Calculated properties

formula, symmetry, experiment, method, result
LiSrBi, No. 62, -, r2SCAN, formation energy -1.01 eV per atom
CsK2As7, P-1, -, r2SCAN, magnetic moment 0.00 μB per atom
VO2, No. 162, VO2 (P21/c): volume = 9.84 Å³/atom (diffraction), r2SCAN, volume 9.5 Å³ per atom
MS2-LiB, P63/mmc, -, r2SCAN, volume 11.4 Å³ per atom
BaAu, No. 62, volume = 32.83 Å³/atom (diffraction), PBE, volume 34.2 Å³ per atom
KV(BO3)2, No. 148, -, r2SCAN+rVV10, shear modulus 41 GPa; Young's modulus 102 GPa
LaGdNiAu, Amm2, -, r2SCAN, volume 24.0 Å³ per atom
La2CuFeO6, No. 14, -, r2SCAN, volume 11.8 Å³ per atom
Ba2Ag2BeS4, Fddd, -, HSE06, computed least direct gap 2.84 eV
PbPt2Te3, No. 164, -, r2SCAN+rVV10, volume 25.8 Å³ per atom
LiVMoO6, Immm, -, PBE, magnetic moment 0.00 μB per atom
VPt2Zn, I4/mmm, -, r2SCAN, bulk modulus 200 GPa
RuGaAl, No. 129, -, r2SCAN, magnetic moment 0.00 μB per atom
full-Heusler Rh2HfIn, -, -, r2SCAN, density 12.42 g/cm³; cohesive energy 5.76 eV/atom; states at Fermi level 0.67 per eV per atom
PbTiBr6, No. 148, -, r2SCAN+rVV10, volume 30.2 Å³ per atom
SiBPO6, No. 43, -, PBE, volume 12.3 Å³ per atom